Calculations on a (10-10)-oriented surface of Ti2HfBa3O9 (P-3m1, No. 164) (sites: 1) with the study of adsorption in the RPA (on RPBE's orbitals and r2SCAN's structures) yield an adsorption energy of CO in the RPA of -0.22 eV.
With r2SCAN+rVV10, we obtain for PdHg2Sb2F18 (P-3, No. 147) a density of 5.75 g/cm³, an energy above competing phases of 4 meV/atom and a cohesive energy of 3.26 eV/atom.
With r2SCANh, we obtain for In12BeHg5Cu12S30 (P1, No. 1) a volume of 21.6 Å³/atom.
With r2SCAN meta-GGA, we obtain for NbSiSb (P4/nmm, No. 129) a Young's modulus of 257 GPa.
Experimentally, Cu2SnS3 (Cc) has a volume of 20.11 Å³/atom (diffraction). Calculations on mohite (dicopper tin trisulfide) with r2SCAN+rVV10 yield a volume of 19.7 Å³/atom.
Calculations on Pd7Se4 (P2_12_12, No. 18) with HSE06 hybrid DFT yield a magnetic moment of 0.00 μB/atom.
Calculations on GaInMg12Li2S16 (P4/mmm, No. 123) with r2SCAN meta-GGA yield a density of 2.95 g/cm³, an energy above competing phases of 31 meV/atom and a cohesive energy of 3.90 eV/atom.
Calculations on a (010)-oriented surface of AlCuPt3 (Cmcm, No. 63) with r2SCAN meta-GGA yield a surface energy of 1.68 J/m2.
Calculations on Ta2HfB6 (P6/mmm, No. 191) with DFT (PBEsol) yield a calculated band gap of 0.00 eV.
Calculations on Sc11Te16 (P2/m) with r2SCAN+rVV10 yield an elongation of the equilibrium shape of 1.09, a flatness of the equilibrium shape of 1.13, a share of the equilibrium shape on its main form of face of 48 %, a mean surface energy of the equilibrium shape of 0.53 J/m² and a formation energy of a 5 nm particle of -1.306 eV per atom.
Calculations on calcium scandate (CaSc2O4) (Pnma, No. 62) with r2SCAN+U ΔSCF, scaled to measurement yield an estimated energy of Ce³⁺'s lowest 4f-5d absorption of 2.67 eV.
With r2SCAN meta-GGA, we obtain for a (110)-oriented surface of SnGe25Si14 (P-4, No. 81) a surface energy of 1.27 J/m2.
With r2SCAN meta-GGA, we obtain for TaSrOF5 (Pmmn, No. 59) a formation energy of -3.75 eV/atom.
With r2SCAN meta-GGA, we obtain for ZnW3Zr (P4/nmm, No. 129) a bulk modulus of 186 GPa.
With r2SCAN meta-GGA, we obtain for the (01-18) surface of Sc3TiAs4 (R-3m) (remark: on (01−18), next to As and Sc) a barrier to splitting gaseous H2 in r2SCAN of 1.76 eV, a barrier to splitting adsorbed H2 in r2SCAN of 1.93 eV, a transition-state energy for splitting H2 in r2SCAN of 1.76 eV and an energy of H2's fragments side by side in r2SCAN of 1.76 eV.
With r2SCAN+rVV10, we obtain for a (100)-oriented surface of Ga18In17GdAs36 (P-4m2, No. 115) a surface energy of 0.73 J/m2.
With r2SCAN meta-GGA, we obtain for Hf2S3 (C2/m, No. 12) a volume of 19.8 Å³/atom.
With r2SCAN meta-GGA, we obtain for La3CuSnSe3 (Cc) a magnetic moment of 0.00 μB/atom.
With r2SCAN+rVV10, we obtain for AlGaAs2O8 (P-31m, No. 162) a shear modulus of 129 GPa and a Young's modulus of 324 GPa.
With r2SCAN+rVV10, we obtain for In4S3 (Pnnm) a magnetic moment of 0.00 μB/atom.
Calculations on RuPdSbTe3 (Pca2_1, No. 29) with r2SCAN+rVV10 yield a bulk modulus of 103 GPa.
Calculations on NiScSi2 (Cmcm, No. 63) with r2SCAN+rVV10 yield a formation energy of -0.78 eV/atom.
With r2SCAN meta-GGA, we obtain for LuCs3As2 (Ibam, No. 72) a formation energy of -0.86 eV/atom.
Calculations on NaMgAlB26C6N20 (P3) with r2SCAN meta-GGA yield a volume of 9.9 Å³/atom.